Calculated properties

cubic Cs3LaF6 (space group Ia-3, cubic), compare: mixture | RPBE | V_0 (RPBE): 30.70 Å3/atom | formation energy computed using the RPBE functional: -3.206 eV/atom
rhombohedral Au2TeBr6 (space group R-3, rhombohedral) | HSE06 hybrid DFT | calculated band gap: 2.11 eV
orthorhombic PrRhS3 (space group Pnma, orthorhombic) | r2SCAN meta-GGA (remark: 4f moments left out) | net spin moment: 0.00 μB per atom
orthorhombic barium telluride (space group Cmcm, orthorhombic) | HSE06+D3 | volume per atom: 37.9 Å3/atom; vs expt.: BaTe (Fm-3m): volume 42.62 Å³/atom (diffraction)
orthorhombic LuBeAlO4 (space group Pnma, orthorhombic) | a fit to the RPA's screening (on r2SCAN's bands) | screening wave vector: 1.47 Å⁻¹
orthorhombic PbCe2ThGe4O16 (space group C222, orthorhombic) | r2SCAN meta-GGA | formation enthalpy: -2.43 eV/atom
rhombohedral TlLaS2 (space group R-3m, rhombohedral) | an optimally tuned hybrid (PBE-based) | SR exact-exchange weight from optimal tuning: 26.3 % | Wannier spread Ω of the orbital used for tuning: 3.59 Å²
monoclinic Ca4SnS5 (space group C2/m, monoclinic) | r2SCAN meta-GGA | formation enthalpy: -2.03 eV/atom
La16In15IrO48 (space group P-1) | r2SCANh | volume per atom: 13.9 Å3/atom
monoclinic V2Te3 (100) surface (space group C2/m, monoclinic) | r2SCAN+rVV10 | WF: 5.05 eV
PbInCl3 (space group Pnma), ion: Cl, by: vacancy, directions: 3 | r2SCAN+rVV10 (on a learned potential's structures, which DFT didn't relax again where its forces were small, with any size correction from that potential's own relaxations) | migration barrier E_m for 3D Cl diffusion by the vacancy mechanism: 0.19 eV
W3Ir3C2 (space group P-6m2), (0001) surface | r2SCAN meta-GGA | surface energy: 2.18 J m⁻²